AlGa2BP4 (space group P3m1, No. 156) was studied in HSE06, where its computed band gap equals 1.4 eV.
Within HSE12+SOC, Nb4C2SnS (space group P-6m2) is found to have a volume of 15 Å³ per atom.
Within PBEsol, NiFe2W (space group P4/mmm, No. 123) (P = 2.5 GPa) is found to have a density of states within about 0.2 eV of the Fermi level of 0.948 states/eV per atom, a mean Fermi velocity of 2.434 10⁵ m/s, a spin polarisation near the Fermi level of -20.01 % and a largest spin moment on one atom of 0.917 μB.
β-Si3N4 (space group P63/m) (+2% uniaxial strain along [0001]) was studied in SG4, where its energy relative to the unstrained cell equals 6.144 meV/atom and its uniaxial stress, positive in tension equals 9.375 GPa.
Li2HgSe2 (space group I4/mmm) was studied in evGW@r2SCAN, where its computed smallest direct gap equals 2.054 eV.
ThCaRb2O4 (space group P2/m, No. 10) was studied in PBEsol (remark: without LO-TO splitting), where its highest zone-center phonon equals 520 cm⁻¹.
Within rVV10, ordered SnPbSTe0.5Se0.5 (space group Pm, No. 6) is found to have a formation energy of -0.5 eV per atom.
BaSbAs (space group Amm2, No. 38) was studied in vdW-DF, where its formation energy equals -0.9 eV per atom.
AuScGe (space group F-43m, No. 216) (ε_[111] = -0.8%, uniaxial) was studied in HSE06, where its computed band gap equals 0.4 eV.
ordered In0.5Ga0.5As0.25P0.75 (space group R3m, No. 160) (P = 2 GPa) was studied in PBEsol (remark: without LO-TO splitting), where its highest zone-center phonon equals 473 cm⁻¹.
AuAgBa2O4 (space group C2/m, No. 12) was studied in PBEsol (remark: doubtful: the cell and its end members may not have kept one structure), where its energy of mixing from BaAuO2 and BaAgO2 in the C2/m structure equals 46.80 meV/atom.
Within evGW@r2SCAN, barium selenate (space group I41/amd, No. 141) is found to have a computed smallest direct gap of 8.050 eV.
Within PBE0, tin(II) sulfide (space group Cmc21, No. 36) (P = 2 GPa) is found to have a computed band gap of 1.6 eV. As measured, SnS (Pnma) at ambient pressure has a band gap of 1.06 eV (single crystal, XPS and inverse photoemission).
Within r2SCAN, Pd2Ta (space group Immm, No. 71) is found to have a density of states within about 0.2 eV of the Fermi level of 0.557 states/eV per atom, a mean Fermi velocity of 5.362 10⁵ m/s, a Drude plasma energy (mean over directions) of 5.488 eV and a resistivity times mean free path, ρλ (mean over directions) of 9.773 10⁻¹⁶ Ω m².
Within rev-vdW-DF2, Cd3Hg3Se2Te3S (space group Cm) (remark: doubtful: it includes the strain energy of another functional's geometry) is found to have an energy of mixing from Cd3Hg3Se2Te4 and Cd3Hg3Se2S4 in the Cm structure of 11.31 meV/atom.
LuLiSSe (space group R-3m) was studied in PBEsol, where its hole mass (harmonic mean over directions) equals 0.575 m_e, its shear modulus (Hill average) equals 19.00 GPa, its Young's modulus (Hill average) equals 51.33 GPa, its elastic constant C11 equals 77.78 GPa and its elastic constant C12 equals 51.17 GPa.
AlSiCN (space group P3m1) (+2.4% biaxial strain in the (0001) plane) was studied in GLLB-SC, where its computed smallest direct gap equals 6.012 eV.
Zn4NiCa (space group P-6m2, No. 187) was studied in SevenNet-0 (machine-learned potential), where its shear modulus (Hill average) equals 21.01 GPa, its Young's modulus (Hill average) equals 57.00 GPa, its elastic constant C11 equals 81.78 GPa, its elastic constant C12 equals 48.74 GPa, its elastic constant C13 equals 56.67 GPa and its elastic constant C33 equals 125.1 GPa.
Within PBEsol, Y2La2Ba3O9 (space group R3, No. 146) is found to have a hole mass (harmonic mean over directions) of 1.289 m_e, a shear modulus (Hill average) of 40.54 GPa, a Young's modulus (Hill average) of 107.2 GPa, an elastic constant C11 of 159.8 GPa, an elastic constant C12 of 82.05 GPa and an elastic constant C13 of 58.83 GPa.
Within LDA, InAuPdTi (space group F-43m, No. 216) (fixed TiPdCuIn cell) is found to have a density of states within about 0.2 eV of the Fermi level of 0.518 states/eV per atom and a mean Fermi velocity of 4.395 10⁵ m/s.
Within PBEsol, Al2Ni4TiSc (space group P4/mmm, No. 123) is found to have a density of states within about 0.2 eV of the Fermi level of 0.663 states/eV per atom, a shear modulus (Hill average) of 69.76 GPa, a Young's modulus (Hill average) of 182.7 GPa, an elastic constant C11 of 273.2 GPa, an elastic constant C12 of 82.81 GPa and an elastic constant C13 of 127.7 GPa.
VMoSi2 (space group P2/m, No. 10) was studied in PET-OMAD-S (machine-learned potential), where its shear modulus (Hill average) equals 69.72 GPa, its Young's modulus (Hill average) equals 186.6 GPa, its Poisson's ratio (Hill average) equals 0.338, its longitudinal speed of sound in a polycrystal equals 6.722 km/s, its transverse speed of sound in a polycrystal equals 3.323 km/s and its elastic Debye temperature equals 468.1 K.
AuCuY2 (space group Fm-3m, No. 225) was studied in r2SCAN, where its formation energy equals -0.6 eV per atom.
Within EAM (force field), TiPt2Cu (space group I4/mmm) is found to have an elastic constant C44 of 86.48 GPa, a Poisson's ratio (Hill average) of 0.370, a longitudinal speed of sound in a polycrystal of 4.446 km/s, a transverse speed of sound in a polycrystal of 2.016 km/s and an elastic Debye temperature of 278.2 K.
SrCaNi2Zn (space group Imm2) was studied in PBEsol, where its elastic Debye temperature equals 287.7 K.
Within SevenNet-0 (machine-learned potential), La2Ba2O2Se3 (space group C2/m, No. 12) is found to have an elastic Debye temperature of 191.7 K.
Within PBEsol, titanium orthosilicate (space group Cmmm, No. 65) is found to have a hole mass (harmonic mean over directions) of 1.791 m_e, a shear modulus (Hill average) of 149.7 GPa, a Young's modulus (Hill average) of 375.8 GPa, a Poisson's ratio (Hill average) of 0.255 and a longitudinal speed of sound in a polycrystal of 10.35 km/s.
K3RbCs2TeS2Se3 (space group P1, No. 1) was studied in PET-MAD-S 1.6 (machine-learned potential), where its shear modulus (Hill average) equals 7.79 GPa, its Young's modulus (Hill average) equals 19.91 GPa, its highest zone-centre vibration of the computed cell equals 373.9 cm⁻¹, its energy of mixing from Rb3K3TeS2Se3 and Cs3K3TeS2Se3 in the R3 structure equals 2.110 meV/atom, its Poisson's ratio (Hill average) equals 0.278 and its longitudinal speed of sound in a polycrystal equals 2.822 km/s.
Within PET-OMat-S (machine-learned potential), NiMo2 (space group I4/mcm, No. 140) is found to have a volume of 14 Å³ per atom.
AlNbTaTi (space group F-43m, No. 216) was studied in SOGGA, where its elastic constant C44 equals 72.23 GPa, its Poisson's ratio (Hill average) equals 0.358, its longitudinal speed of sound in a polycrystal equals 5.178 km/s, its transverse speed of sound in a polycrystal equals 2.436 km/s and its elastic Debye temperature equals 319.8 K.
Within PBEsol, GaLaCaSi (space group Amm2, No. 38) is found to have a formation energy of -0.6 eV per atom.
CoW (space group Pmma, No. 51) ((001) biaxial strain, ε = +0.75%) was studied in PET-MAD-S 1.6 (machine-learned potential), where its energy relative to the unstrained cell equals 2.280 meV/atom and its mean in-plane stress, positive in tension equals 3.745 GPa.